KLiPdBr4 [Pmmm]
functional: GGA-PBE
average volume per atom: 31.1 A^3/atom

NbV2MoSe6 [R3]
functional: GGA-PBEsol
average volume per atom: 18.9 A^3/atom

Sc2BiFeO6 [No. 8]
functional: GGA-PBEsol
average volume per atom: 16.9 A^3/atom

Nb4Co2C [No. 227]
functional: GGA-PBE
average volume per atom: 14.3 A^3/atom

CaCl2-type CaBr2 [No. 58], +2.4% equibiaxial strain in (100)
functional: PBE+D3(BJ)
average volume per atom: 32.5 A^3/atom
measured: unstrained CaBr2 (Pnnm): volume 32.74 Å³/atom (diffraction)

CdBe4STe4 [No. 44]
functional: MACE-MPA-0+D3(BJ) (machine-learned potential)
average volume per atom: 22.5 A^3/atom

VReS4 [No. 187], 6 GPa
functional: LDA
average volume per atom: 14.6 A^3/atom

TiW4Ru5 [No. 123], +1.6% equibiaxial strain in (001)
functional: PET-MAD-S 1.6 (machine-learned potential)
average volume per atom: 15.0 A^3/atom